Calculated properties

O1-nickel dioxide / LDA (remark: doubtful) / static k value: 15.8
tetragonal Pb$_3$C$_2$Ge (No. 119) / GGA-PBE (remark: doubtful: it includes the strain energy of another functional's geometry) / heat of formation: 0.79 eV atom⁻¹
tetragonal SnHfO$_4$ (No. 88) / GGA-PBEsol / heat of formation: -2.66 eV atom⁻¹
trigonal SnPb$_6$AlZr$_{10}$ (No. 162), uniaxially strained by +1.5% along [11$\bar{2}$0] / r²SCAN / length of lattice vector c: 5.964 Å / density: 9.289 g/cm³ / nearest-neighbor distance averaged over all atoms: 2.932 Å / shortest Pb–neighbor distance in the first coordination shell: 3.031 Å / maximum first-shell bond length around lead: 3.804 Å / mean ε$_{trans}$: -0.352 %
CuAu-ordered In$_{0.5}$Ga$_{0.5}$Sb / GGA-PBE / volume per atom: 33.5 Å³ per atom
Fe6GaSb (P-6m2), spins alternating (0001) planes / LDA / net magnetic moment μ: 0.04 μB/atom
monoclinic Hf$_2$WSiO$_8$ (No. 3) / GGA-PBE / density of states N(E) averaged over approximately E$_F$ ± 0.4 eV: 0.423 states/eV per atom
cubic Fe$_2$MnSi (No. 225), uniaxially strained by +1.2% along [111] / GGA-PBEsol / theoretical band gap: 0.00 eV
trigonal ordered In$_{0.5}$Al$_{0.5}$Sb (No. 156), uniaxially strained by -1% along [11$\bar{2}$0] / PBEsol+D3(BJ) (remark: doubtful: the gap is so narrow that the bands may be inverted) / conduction-band effective mass: 0.03 m₀
CdMg2Sn (F-43m) / PET-OMat-S (machine-learned potential) (remark: without LO-TO splitting) / top zone-centre optical mode: 182 cm⁻¹
monoclinic ordered Hf$_{0.5}$Zr$_{0.5}$O$_2$ (No. 11) / LDA / theoretical direct band gap: 4.276 eV
hexagonal Mn$_3$W$_2$Si (No. 194), uniaxially strained by -3.6% along [0001] / MACE-MPA-0 (machine-learned potential) / volume per atom: 12.3 Å³ per atom
4H-germanium (No. 194), ε$_{biax}$ = -1% in the (0001) plane / r²SCAN (remark: without LO-TO splitting) / top zone-centre optical mode: 307 cm⁻¹ [measured: unstrained Ge (Fd-3m): highest zone-centre phonon = 301 cm⁻¹ (Raman spectroscopy)]
trigonal PtCr$_2$Se$_2$Te$_4$ (No. 156) / r²SCAN / density of states N(E) averaged over approximately E$_F$ ± 0.2 eV: 0.365 states/eV per atom / spin polarization P close to the Fermi level: 26.23 % / largest local magnetic moment (spin contribution): 3.148 μB
trigonal NbTaCN (No. 156), uniaxially strained by +2.4% along [0001] / r²SCAN / mean ε$_{trans}$: -0.355 %
hexagonal ZnMgAsF (No. 187) / PET-MAD-S 1.6+D3(BJ) (machine-learned potential) / heat of formation: -1.42 eV atom⁻¹